compound, symmetry, case, theory, remark, result, experimental value
In₅PAs₄(11-20) slab, "R3m, rhombohedral", t_film = 6.4 Å, PET-OMat-S (machine-learned potential), -, surface energy 0.49 J/m2, -
InGaN₂, "P3m1, trigonal", "neutral In monovacancy (VIn), 36-atom simulation cell, with respect to the elemental phases", MACE-MPA-0+D3(BJ) (machine-learned potential), -, formation energy 4.96 eV, -
PtCu4, R-3m, "(10-11) surface, 6.8 Å film", MACE-MPA-0 (machine-learned potential), -, surface energy 1.54 J/m2, -
PtCuNi, F-43m, "neutral Pt vacancy, 24-atom cell, from the pure elements", rSCAN, doubtful: it includes the strain energy of another functional's geometry, formation energy -0.52 eV, -
GaInSe₂, "Cm, monoclinic", "2D sheet, 2-layer slab", PBE+D3(BJ), doubtful, electron affinity 4.26 eV, -
InGaTe2, R3m, -, PBE+D3(BJ), -, volume 32.4 Å³/atom, -
GeSnSSe(11-20) slab, "R3m, rhombohedral", t_film = 8.0 Å, PBE, -, calculated smallest direct gap 0.859 eV, -
ZnSn₃O₄, "Amm2, orthorhombic", "2D sheet, 2-layer slab", HSE06@PBE, -, calculated band gap 1.99 eV, -
SiO₂, "C2, monoclinic", -, HSE03, -, calculated widest gap near the Fermi level 7.079 eV; calculated gap between filled and empty levels 7.079 eV, SiO2 (phase not stated): band gap = 9.0 eV (indirect)
ε-SnAg₃, -, -, PBEsol, -, formation energy -0.05 eV/atom, "formation enthalpy = -18.76 kJ/mol (298.15 K, solid-state EMF at 327-427 K)"
ThCr2Si2-type LaCo2P2, I4/mmm, "(101) surface, 7.1 Å film", PBE, -, net magnetic moment 0.00 μB/atom, -
AlScBi₂O₆, "R3, rhombohedral", -, r2SCAN, doubtful: it includes the strain energy of another functional's geometry, formation energy -2.44 eV/atom, -
Bi₆Te₅SSe₃, -, 2D sheet, PBEsol, doubtful, electron affinity 4.96 eV, -
W₂GeSi₃, "Amm2, orthorhombic", -, SevenNet-l3i5 (machine-learned potential), without LO-TO splitting, highest zone-center phonon frequency 460 cm-1, -
PtPd₃Ge₄, "Pm, monoclinic", -, SevenNet-l3i5 (machine-learned potential), -, transverse speed of sound in a polycrystal 1.548 km/s; elastic Debye temperature 203.8 K, -
NiFeO₂, "P4/mmm, tetragonal", -, revTPSS, doubtful: it includes the strain energy of another functional's geometry, energy of mixing from FeO and NiO in the Fm-3m structure 20.20 meV/atom, -
InSc₅N₆, "Cmmm, orthorhombic", "neutral Sc monovacancy (VSc) (site 3 of 3), 24-atom supercell", RPBE, "doubtful: the moment doesn't fit the electron count, so bands are partly filled on this k-mesh", net spin moment of the cell 0.704 μB; largest spin moment on one atom 0.141 μB, -
Sc2YN3, I4/mmm, -, PBEsol, -, formation energy -1.96 eV/atom, -
ZnCd₃Te₂Se₂, "Cmm2, orthorhombic", -, PBE, -, mean distance from Se to its 4 nearest neighbours 2.667 Å, -
Ag₃Au, "Cmmm, orthorhombic", "neutral N in an interstitial position (Nᵢ), 32-atom supercell", LDA, -, largest shift of a host atom 0.154 Å, -
CdSb4, P21/c, "(001) surface, 9.1 Å film", RPBE, -, work function 4.47 eV, -
Sn2PtS6, P-3m1, "neutral Sn-on-Pt antisite, 36-atom cell, from the pure elements", rev-vdW-DF2, doubtful: it includes the strain energy of another functional's geometry, formation energy 0.09 eV, -
TiZrSi₂, "Pmn2₁, orthorhombic", -, PBEsol, -, density of states within about 0.2 eV of the Fermi level 0.303 states/eV per atom, -
Zn₄MgSSe₄(11-20) slab, "R3m, rhombohedral", t_film = 4.0 Å, PBEsol, -, electron affinity 3.40 eV, -
beta-quartz-type BeF₂, -, "Au on the Be site (AuBe), 1-in-9 replacement", HSE06@PBE, -, calculated gap between filled and empty levels 2.934 eV; net spin moment of the cell 1 μB; largest spin moment on one atom 0.633 μB, -
Ba2SrCaTi4O12, I4/mmm, -, PBEsol, doubtful: it includes the strain energy of another functional's geometry, energy of mixing from BaSrTi2O6 and BaCaTi2O6 in the P4/mmm structure 0.883 meV/atom, -
BeZn3S4, P3m1, "Cl substituting for S (site 2 of 4), 1 in 16", LDA, doubtful: it includes the strain energy of another functional's geometry, substitution energy 1.52 eV, -
CrAgSeTe(11-20) slab, "R3m, rhombohedral", t_film = 5.6 Å, LDA, -, mean distance to the nearest neighbour 2.510 Å; distance between the film's outermost nuclei 4.004 Å; shortest distance between two atoms 2.389 Å, -
LiBiCl4, C2/m, "sheet, 2 layers", PBE+D3, -, ionization energy 7.46 eV, -
FeO, P42/mmc, -, PBE, not the ground state, volume 10.2 Å³/atom, "FeO (R-3m): volume = 10.05 Å³/atom (10 K, diffraction)"
wurtzite ZnO, P63mc, "(10-10) surface, 14.2 Å film", HSE06@PBE, -, calculated smallest direct gap 2.430 eV, "bulk ZnO (P63mc): band gap = 3.44 eV (0 K, direct)"
L10 FeNi, "P4/mmm, tetragonal", -, PBEsol, -, lattice constant a 2.473 Å; lattice constant c 3.523 Å; density 8.828 g/cm³; mean distance to the nearest neighbour 2.473 Å; shortest distance between two atoms 2.473 Å, "a = 2.533, c = 3.582 Å (diffraction); FeNi (tetrataenite, P4/mmm): density = 8.275 g/cm³ (calculated from cell)"